DFT results

Crystal & Symmetry & Functional & Remark & Calculated E_g [eV] & experiment \\
\hline
Ta3Se2 & P-3m1 & r2SCAN+rVV10 & - & 0.00 & - \\
CaFe2F6 & Fddd, #70 & r2SCAN+U & - & 3.13 & - \\
BaSbCl & Pnma, #62 & HSEsol & - & 0.31 & - \\
Cs3AuPb5 & P6_3/mmc, #194 & HSE06 & - & 1.19 & - \\
tetragonal SZO & - & GW (G0W0 from r2SCAN) & - & 5.81 & - \\
Be3P4O13 & P4_12_12, #92 & DD-r2SCANH & - & 10.74 & - \\
Sm2Tl & P63/mmc & PBE & 4f levels left out & 0.00 & - \\
Cs2CdI2Cl4 & P4/mmm, #123 & r2SCAN+rVV10 & - & 1.88 & - \\
magnesium peroxide (MgO2) & Pa-3, #205 & HSEsol & - & 6.60 & MgO2 (Pa-3): optical gap = 4.41 eV (nanostructure, UV-Vis absorption) \\
GeIBr2 & C2/m, #12 & HSE06 & - & 2.88 & - \\
AgHgCl3 & R3c, #161 & r2SCAN+rVV10 & - & 0.65 & - \\
ordered Hf0.5Ti0.5O2 & Cmmm, #65 & r²SCAN & - & 2.52 & Hf0.5Ti0.5O2 (orthorhombic, Pbcn): optical gap = 3.42 eV (nanostructure, nanocrystalline sputtered film, allowed indirect transition, optical transmission) \\
ZnVF4 & I41md & HSE06 & - & 2.52 & - \\
Cd3Fe(SO4)4 & Pm, #6 & PBEsol & - & 0.26 & - \\
thallium indium disulfide-III & - & HSEsol & - & 0.71 & TlInS2 (monoclinic layered, C2/c): band gap = 2.23 eV (300 K, optical measurements) \\
Li6NbPS8 & F-43m, #216 & HSE06 & - & 3.93 & - \\